Simulation summary

formula & space group & system & method & remark & volume per atom [Å³/atom] & measured \\
\hline
zinc-blende InP & F-43m & - & rev-vdW-DF2 & - & 26.4 & volume 25.03 Å³/atom (diffraction) \\
zinc-blende GaP & F-43m & - & GFN1-xTB (tight binding) & - & 22.5 & volume 20.24 Å³/atom (diffraction) \\
Ba-122 (barium iron arsenide) & - & - & SCAN & doubtful: a missing or small moment may come from starting with too little spin, or none & 19.2 & volume 20.43 Å³/atom (293 K, diffraction) \\
fluorite-type cobalt disilicide & - & at 15 GPa & r2SCAN meta-GGA & - & 11.7 & CoSi2 (Fm-3m) at ambient pressure: volume 12.87 Å³/atom (diffraction) \\
hcp yttrium & P6₃/mmc & at 4.5 GPa & r2SCAN meta-GGA & - & 30.4 & Y (P63/mmc) at ambient pressure: volume 33.79 Å³/atom (diffraction) \\
NiAs-type IrSn & - & - & r2SCAN meta-GGA & - & 19.4 & volume 19.05 Å³/atom (diffraction) \\
Mg₃ZnO₄ & Pm3̄m & -2% biaxial strain in the (001) plane & DFT (PBE) & - & 9.5 & - \\
TaSiC₂ & P6̄m2 & - & DFT (PBE) & - & 12.0 & - \\
NbW₃ & Fm3̄m & - & DFT (PBE) & - & 16.5 & - \\
hcp Hf & P63/mmc & - & DFT (PBE) & - & 22.6 & volume 22.35 Å³/atom (diffraction) \\
half-Heusler HfNiSi & - & at 2 GPa & DFT (PBE) & - & 16.1 & - \\
calcite lutetium orthoborate & - & - & PET-MAD-S 1.6 (machine-learned potential) & - & 11.3 & volume 11.31 Å³/atom (diffraction) \\
CaCuN & P6₃/mmc & - & PET-MAD-S 1.6 (machine-learned potential) & - & 13.4 & - \\
Rb₂PbCl₆ (rubidium hexachloroplumbate(IV)) & Fm3̄m & - & r2SCAN meta-GGA & - & 30.1 & volume 29.43 Å³/atom (diffraction) \\
Au & Fm-3m & +3% biaxial strain in the (110) plane & BLYP & - & 20.3 & unstrained Au (Fm-3m): volume 16.88 Å³/atom (293 K, diffraction) \\
HfSiC₂ & P3m1 & - & MACE-MPA-0 (machine-learned potential) & doubtful: it relaxed to a cell whose proportions differ from the given one's by over 8% & 13.0 & - \\